Computed values

compound; symmetry; case; functional; remark; result; lab value
LaIn₂N₃ (lanthanum indium nitride); P3̄m1, trigonal; -; DFT (PBE); -; "G_Hill 55.96 GPa; E_Hill 147.6 GPa; elastic tensor component C11 226.2 GPa; elastic tensor component C12 98.27 GPa; elastic tensor component C13 81.95 GPa"; -
Mg-Al compound Mg₃Al; Pm3̄m, cubic; -; PET-OMat-S (machine-learned potential); -; "polycrystalline longitudinal sound velocity 5.602 km s⁻¹; speed of sound (shear waves, polycrystal) 3.182 km s⁻¹; Debye temperature (elastic) 381.6 K"; -
YScInN₃ (yttrium scandium indium nitride); P3m1, trigonal; keeping the YScGaN₃ lattice; r2SCAN meta-GGA; -; calculated band gap 1.56 eV; -
GeBiSbTe4; -; sheet; DFT (PBE); -; calculated direct band gap 0.980 eV; -
ordered Cd₀.₅Hg₀.₅S; P4̄m2, tetragonal; uniaxially strained by -2% along [110]; DFT (PBEsol); -; volume 25.1 Å3/atom; -
EuSrHfZrO6; F-43m; at 2 GPa; r2SCAN meta-GGA; -; maximum local spin moment 6.592 μ_B; -
ordered Mg₀.₅Zn₀.₅O; P3m1, trigonal; uniaxially strained by +2% along [0001]; DFT (PBEsol); doubtful: the differences between the cells may be largely numerical noise or rounding; m_e* 0.25 m0; -
tin ditelluride (SnTe₂); Fd3̄m, cubic; -; DFT (PBEsol); -; average DOS within approximately ±0.4 eV of the Fermi level 0.637 states/eV per atom; -
defect chalcopyrite zinc gallium selenide; -; +2.25% [110]/[001] shear strain; DFT (PBEsol); -; "hole conductivity effective mass (directional harmonic mean) 0.281 m0; strain energy 1.343 meV atom⁻¹; shear stress 0.810 GPa"; -
wurtzite cadmium telluride; -; -; DFT (PBE); -; volume 36.2 Å3/atom; CdTe (F-43m): volume = 34.01 Å³/atom (diffraction)
LaYAl₂O₆ (lanthanum yttrium aluminum oxide); P4/mmm, tetragonal; -; DFT (PBEsol); -; volume 10.3 Å3/atom; -
Ti-Li-Al compound TiLi₂Al; Fm3̄m, cubic; -; r2SCAN meta-GGA; -; "elastic tensor component C44 78.74 GPa; isotropic Poisson ratio (VRH) 0.182; polycrystalline longitudinal sound velocity 7.164 km s⁻¹; speed of sound (shear waves, polycrystal) 4.466 km s⁻¹; Debye temperature (elastic) 598.2 K"; -
ordered In₀.₇₅Al₀.₂₅Sb; R3m, rhombohedral; -; PET-OMAD-S+D3(BJ) (machine-learned potential); -; volume 32.0 Å3/atom; -
ordered Cd₀.₅Hg₀.₅S₀.₅Te₀.₅; P3m1, trigonal; -; r²SCAN+SOC; -; formation energy per atom -0.38 eV/atom; -
pyrochlore indium germanate; -; at 3 GPa; DFT (PBEsol); -; "lattice constant a 9.721 angstrom; mass density 7.040 g/cm3; mean NN distance 1.945 angstrom; shortest In nearest-neighbour distance 2.105 angstrom; distance from indium to the furthest atom in its first coordination sphere 2.105 angstrom; volumetric change -1.356 %"; -
gallium bismuthide (GaBi); R3̄m, rhombohedral; -; r²SCAN+SOC; -; "average DOS within approximately ±0.2 eV of the Fermi level 0.536 states/eV per atom; total energy with respect to the CsCl structure type 52.73 meV atom⁻¹"; -